Computed values

We ran MS2 on MoP [P-6m2] and found that its density of states within about 0.4 eV of the Fermi level is 0.385 states/eV per atom.
We ran DFT-PBEsol on TaNbN2 [P-6] and found that its density of states within about 0.4 eV of the Fermi level is 0.123 states/eV per atom.
We ran DFT-PBEsol on Sb incorporated on the vanadium sublattice (Sb_V) in C1 N2 Nb2 V1 [P-6m2] (1 out of 4) and found that its density of states within about 0.4 eV of the Fermi level is 0.438 states/eV per atom.
We ran DFT-r2SCAN on In6 La1 Li1 [P4/mmm] and found that its density of states within about 0.4 eV of the Fermi level is 0.434 states/eV per atom.
We ran DFT-r2SCAN on epsilon-AuSn2 and found that its density of states within about 0.4 eV of the Fermi level is 0.354 states/eV per atom.
We ran DFT (LDA) on CaIn2Si2 [P4mm] and found that its density of states within about 0.4 eV of the Fermi level is 0.200 states/eV per atom.
When a neutral N monovacancy (V_N) in C1 N1 Ta1 Ti1 [R3m] (28-atom supercell) is calculated with DFT-PBEsol, the density of states within about 0.4 eV of the Fermi level is 0.357 states/eV per atom.
When Pt1 S1 Te1 [P3m1] is calculated with PBE+D3(BJ), the density of states within about 0.4 eV of the Fermi level is 0.271 states/eV per atom.
When In4 N1 P2 Sb1 [Pmm2] is calculated with DFT-PBE, the density of states within about 0.4 eV of the Fermi level is 0.199 states/eV per atom.
We ran DFT-PBE on PtNiTe2 [R3m] (under +1.5% of biaxial strain in the (0001) plane) and found that its density of states within about 0.4 eV of the Fermi level is 0.531 states/eV per atom.
When Si incorporated on the Al sublattice (Si_Al) (10-fold site) in Al4 Cu1 Ru1 [R-3m] (1 out of 16) is calculated with DFT-PBEsol, the density of states within about 0.4 eV of the Fermi level is 0.384 states/eV per atom.
When a neutral Zn-on-Mg antisite in MgAg6Zn [P4/mmm] (32-atom cell) is calculated with DFT (LDA), the density of states within about 0.4 eV of the Fermi level is 0.283 states/eV per atom.
We ran LAK on a neutral P-on-Ni antisite defect (P_Ni) (11-fold site) in hexagonal dinickel phosphide (27-atom supercell) and found that its density of states within about 0.4 eV of the Fermi level is 0.471 states/eV per atom.
When ε-triiron nitride is calculated with DFT-PBEsol, the density of states within about 0.4 eV of the Fermi level is 0.917 states/eV per atom, the spin polarisation near the Fermi level is -36.34 % and the largest spin moment on one atom is 1.952 μB. When Fe3N (P6322) is measured, the ordered moment is 2.2 μB (powder, for Fe, 4.2 K, time-of-flight neutron diffraction).
We ran DFT-PBE on H incorporated on the N sublattice (H_N) (site 4 of 4) in Mo5 N8 Ti3 [Pmm2] (6.25% H doping) and found that its density of states within about 0.4 eV of the Fermi level is 0.387 states/eV per atom.
We ran DFT-PBE on Mn incorporated on the Zr sublattice (Mn_Zr) (site 1 of 2) in Hf1 Si4 Ti1 Zr2 [Pm] (1 out of 8) and found that its density of states within about 0.4 eV of the Fermi level is 0.396 states/eV per atom, its spin polarisation near the Fermi level is 8.01 %, its net spin moment of the cell is 2.905 μB and its largest spin moment on one atom is 2.871 μB.